* InNi2Pd (P4/mmm): HSE03 (remark: doubtful: it relaxed to a cell whose proportions differ from the given one's by over 8%) net magnetization 0.40 Bohr magnetons per atom
* WVSe2Te2 (P-6m2): DFT-LDA net magnetization 0.00 Bohr magnetons per atom
* Sc2Te (P6_3mc): GGA-PBEsol (remark: without LO-TO splitting) top zone-centre optical mode 239 cm-1
* CoLuC2 (Amm2): GGA-PBEsol density of states N(E) averaged over approximately E_F ± 0.2 eV 0.397 states/eV per atom
* B1 PbTe, [111] axis strained uniaxially by +2.4%: GGA-PBEsol volume per atom 33.7 A^3/atom [expt.: unstrained PbTe (Fm-3m): volume = 29.18 Å³/atom (diffraction)]
* CuPt-ordered In2AsSb (R3m): DFT-LDA volume per atom 30.4 A^3/atom
* GaAgRhIr (F-43m), same cell size and shape as IrRhZnGa: GGA-PBEsol (remark: without LO-TO splitting) top zone-centre optical mode 259 cm-1
* L10 MnNi (P4/mmm): r²SCAN density of states N(E) averaged over approximately E_F ± 0.2 eV 0.521 states/eV per atom, average Fermi velocity 4.465 10⁵ m/s, spin polarization near E_F -39.52 %, highest spin magnetic moment among all atomic sites 3.862 μ_B
* Zr3Ge (Pm-3m): mBEEF E_f -0.41 eV per atom
* Sn2Ge2Te5Se3 (P1): HSE (remark: doubtful: it includes the strain energy of another functional's geometry) E_f -0.15 eV per atom
* KAlSe2O8 (C2/m): r²SCAN (remark: without LO-TO splitting) top zone-centre optical mode 985 cm-1
* PbSe (P2_1/m), at p = 1.5 GPa: HISS+SOC calculated lowest direct bandgap 0.827 eV [expt.: PbSe (rocksalt, Fm-3m) at ambient pressure: smallest direct gap = 0.29 eV (300 K)]
* VFe4AlPb2 (R-3m): DFT-LDA density of states N(E) averaged over approximately E_F ± 0.2 eV 0.759 states/eV per atom
* In5PAs3Sb (R3m): r2SCAN+D3(BJ)-ATM volume per atom 28.9 A^3/atom
* YCsTe2 (R3m): GGA-PBEsol conduction-band effective mass 0.47 m₀
* NbTa5C6 (P-3m1): PBEsol+DMFT maximum dynamically screened moment of a d shell in the paramagnetic state 0.082 μ_B, largest instantaneous d-electron local moment 1.657 μ_B, ratio of the quasiparticle effective mass to the band mass 1.012